* TiW4 in R-3m, on the lattice of TiTa4: GGA-PBEsol (remark: without LO-TO splitting) top zone-centre optical mode 240 1/cm
* CmNi2 in Fd-3m: r²SCAN (remark: not the ground state; without LO-TO splitting) top zone-centre optical mode 255 1/cm
* HfIrRh2 in P4/mmm: GGA-PBEsol (remark: without LO-TO splitting) top zone-centre optical mode 209 1/cm
* β-HfMo2O8 in C2/c, -1% biaxial strain in the (001) plane: r²SCAN (remark: without LO-TO splitting) top zone-centre optical mode 1026 1/cm
* cubic Ag₂In in Fd3̄m: HISS (remark: without LO-TO splitting) top zone-centre optical mode 232 1/cm
* trigonal TiVInC in P3̄m1: PET-OMAD-S (machine-learned potential) (remark: without LO-TO splitting) top zone-centre optical mode 687 1/cm
* GaAlB2P4 in Amm2, -1% biaxial strain in the (001) plane: HSE (remark: without LO-TO splitting) top zone-centre optical mode 706 1/cm
* rhombohedral CrSbF₆ in R3̄, +3% shear strain between [1-100] and [0001]: HSE (remark: without LO-TO splitting) top zone-centre optical mode 596 1/cm
* rhombohedral PtTe in R3̄m, +2.4% uniaxial strain along [1-100], other dimensions held: rev-vdW-DF2 (remark: without LO-TO splitting) top zone-centre optical mode 165 1/cm [measured: PtTe (R-3m): highest zone-centre phonon = 185.1 cm⁻¹ (film, Raman)]
* Ba2IrO6 in Fm-3m: GGA-PBEsol (remark: without LO-TO splitting) top zone-centre optical mode 731 1/cm
* 1T-SiTe₂, +2.4% biaxial strain in the (0001) plane: rVV10 (remark: without LO-TO splitting) top zone-centre optical mode 285 1/cm
* cubic CaAuAgIn in F4̄3m: HSE (remark: without LO-TO splitting) top zone-centre optical mode 198 1/cm
* Ag3Au3H4F2 in Cm: r²SCAN (remark: without LO-TO splitting) top zone-centre optical mode 1980 1/cm
* tetragonal Lu₂ScInO in P4/mmm, on the lattice of Y2ScInO: GGA-PBEsol (remark: without LO-TO splitting) top zone-centre optical mode 416 1/cm
* triclinic Hg₂AsI₂ in P1̄, at 8 GPa: PET-MAD-S 1.6+D3(BJ) (machine-learned potential) (remark: without LO-TO splitting) top zone-centre optical mode 269 1/cm
* Sr2PtH4 in I4/mmm, +2% biaxial strain in the (001) plane, other dimensions held: LDA+SOC (remark: without LO-TO splitting) top zone-centre optical mode 2006 1/cm
* 27R-SiC, +1.6% biaxial strain in the (0001) plane, other dimensions held: GGA-PBEsol (remark: without LO-TO splitting) top zone-centre optical mode 919 1/cm [measured: unstrained SiC (3-layer polytype, F-43m): highest zone-centre phonon = 795 cm⁻¹ (Raman)]
* FePt2 in Immm: HSE (remark: doubtful: it relaxed to a cell whose proportions differ from the given one's by over 8%; without LO-TO splitting) top zone-centre optical mode 225 1/cm
* MgMnC2O6 in R-3, -1% biaxial strain in the (10-10) plane: r²SCAN (remark: without LO-TO splitting) top zone-centre optical mode 1450 1/cm
* GaAlPBi in P3m1: GGA-PBEsol (remark: without LO-TO splitting) top zone-centre optical mode 362 1/cm
* cubic ScRuNiGa in F4̄3m: PET-OMat-S (machine-learned potential) (remark: without LO-TO splitting) top zone-centre optical mode 259 1/cm
* hexagonal Ru₂Pt in P6̄m2: PET-OMat-S (machine-learned potential) (remark: without LO-TO splitting) top zone-centre optical mode 279 1/cm
* monoclinic MgV₂O₆ in C2/m, +1.6% biaxial strain in the (001) plane, other dimensions held: GGA-PBEsol (remark: doubtful: this method may have relaxed the cell to another structure than the given one; without LO-TO splitting) top zone-centre optical mode 998 1/cm [measured: unstrained MgV2O6 (C2/m): highest zone-centre phonon = 925 cm⁻¹ (powder, Raman)]
* AuInAt4 in I-4: r²SCAN (remark: without LO-TO splitting) top zone-centre optical mode 150 1/cm